DFT results

In the lab, GaAs (F-43m) shows a volume of 22.59 Å³/atom (diffraction). DFT (PBEsol) gives wurtzite gallium arsenide (P6<sub>3</sub>mc, No. 186) a volume of 23.0 Å³/atom.
DFT (PBEsol) gives Nb6AlGa (Pm-3) (1 + 1 superlattice) a volume of 16.9 Å³/atom.
SevenNet-0 (machine-learned potential) predicts that CrMo<sub>2</sub>N<sub>4</sub>Si (P-3m1, No. 164) (superlattice with 2/2 periodicity) has a volume of 9.4 Å³/atom.
r2SCAN meta-GGA gives CPV<sub>2</sub> MAX phase a volume of 11.0 Å³/atom.
Experimentally, Ru (P63/mmc) has a volume of 13.55 Å³/atom (diffraction). PET-OMAD-S (machine-learned potential) predicts that Ru (Fm-3m) has a volume of 13.4 Å³/atom.
DFT-LDA gives ordered TiSi<sub>0.5</sub>Ge<sub>0.5</sub> (Pmmm, No. 47) a volume of 14.5 Å³/atom.
DFT (PBE) predicts that ordered Al<sub>0.5</sub>Ga<sub>0.5</sub>P (P3m1, No. 156) (superlattice with 1/1 periodicity) has a volume of 20.9 Å³/atom.
Experiment gives Ge (Fd-3m) a volume of 22.63 Å³/atom (298 K, diffraction). Tersoff (force field) gives diamond-cubic germanium (Fd-3m, No. 227) a volume of 22.6 Å³/atom.